Computed values

formula & space group & case & theory & remark & result & measured \\
\hline
SiC & P4₂/mnm, #136 & +0.8% biaxial strain parallel to (001) & GGA-PBEsol & - & atomic volume 10.9 A^3/atom & unstrained SiC (R3m): volume 10.35 Å³/atom (diffraction) \\
TaRhSn & F-43m, #216 & +3% biaxial strain parallel to (001) & r²SCAN & - & atomic volume 20.1 A^3/atom & - \\
Lu₂Al₂GaN₅ & R-3m, #166 & uniaxial strain ε = -3.6% along [1-100] & HSE & - & calculated minimum direct band gap 2.894 eV & - \\
Cu₂ZnPbTe₄ & I-42m, #121 & in the unit cell of Cu₂ZnGeTe₄ & LDA & - & calculated VBM–CBM gap 0.00 eV & - \\
Sb₄Se₃ & R-3m, #166 & uniaxial strain ε = -2% along [1-100] & rVV10 & - & atomic volume 29.5 A^3/atom & - \\
Rb₂Ga₂SiGe & P-6m2, #187 & +2% biaxial strain parallel to (0001) & LDA & - & atomic volume 28.9 A^3/atom & - \\
AlGaN₂ & Pmn2₁, #31 & - & vdW-DF2 & - & atomic volume 11.8 A^3/atom & - \\
LiTiRhGe & F-43m, #216 & - & HSE & doubtful & CBM effective mass 0.82 m_e & - \\
MgHg₄Se₃Te₂ & R3m, #160 & in the unit cell of MgCd₄Se₃Te₂ & HSE & - & calculated VBM–CBM gap 0.00 eV & - \\
TaRh₂ & Cmcm, #63 & - & r²SCAN & - & atomic volume 15.0 A^3/atom & - \\
CoNi₂Ga & P4/mmm, #123 & - & HSE & doubtful; without LO-TO splitting & highest optical phonon frequency at Γ 274 1/cm & - \\
Rh₇Ga & Fm-3m, #225 & uniaxial strain ε = +2.4% along [001] & r²SCAN & - & D_calc 11.86 g/cm³; mean distance to the closest neighbouring atom 2.666 Å; minimum distance from Rh to its nearest neighbors 2.666 Å; distance from Rh to its farthest first-shell neighbor 2.709 Å; average transverse strain -0.764 % & - \\
Pd3Cu2Ag & P-3m1 & - & EAM (force field) & - & maximum zone-centre vibrational frequency of the computational cell 206.7 1/cm; ΔE_mix vs. Pm-3m PdCu and Pm-3m PdAg 13.42 meV per atom & - \\
1T-TaTe₂ & P-3m1, #164 & - & HSE06+D3(BJ) & - & lowest q = 0 optical phonon frequency ν_opt (minus sign if imaginary) 124.2 1/cm & - \\
BaSr₂SnC & P4/mmm, #123 & - & MACE-MPA-0 (machine-learned potential) & doubtful: it relaxed to a cell whose proportions differ from the given one's by over 8% & lowest q = 0 optical phonon frequency ν_opt (minus sign if imaginary) -44.51 1/cm & - \\
LiRuF₆ & P312, #149 & - & DD-RSH-CAM & - & calculated VBM–CBM gap 7.70 eV & - \\
ScRh2NiB & P4/mmm & +1.5% biaxial strain in the (110) plane & TM & - & near-Fermi-level density of states (DOS, window half-width ≈ 0.2 eV) 0.067 states/eV per atom; average of the two in-plane principal stresses (tension taken as positive) 5.203 GPa & - \\
YScAl₂N₄ & C2/m, #12 & - & r²SCAN & - & D_calc 4.721 g/cm³; mean distance to the closest neighbouring atom 2.105 Å; lattice parameter a 10.18 Å; lattice constant b 3.084 Å; cell length c 5.532 Å; lattice angle β of the conventional cell 98.81 degrees & - \\
ZnGa₂ZrN₄ & I-4, #82 & - & r2SCAN+D3(BJ) & without LO-TO splitting & highest optical phonon frequency at Γ 708 1/cm & - \\
Pd₃PtAg₂S₆ & P-3m1, #164 & under 4 GPa & GGA-PBEsol & - & lowest q = 0 optical phonon frequency ν_opt (minus sign if imaginary) 69.64 1/cm & - \\
ZrPtCoAl & F-43m, #216 & - & PET-OMat-S (machine-learned potential) & not the ground state & atomic volume 15.8 A^3/atom & - \\
In₃AlAs₄ & R3m, #160 & - & r²SCAN & without LO-TO splitting & highest optical phonon frequency at Γ 358 1/cm & - \\
SrAu₅Zn & I-4m2, #119 & - & PET-OMat-S (machine-learned potential) & without LO-TO splitting & highest optical phonon frequency at Γ 170 1/cm & - \\
Sn₇GeAs₈Se₈ & P2, #3 & under 3 GPa & DD-r2SCANH & - & calculated minimum direct band gap 1.850 eV & - \\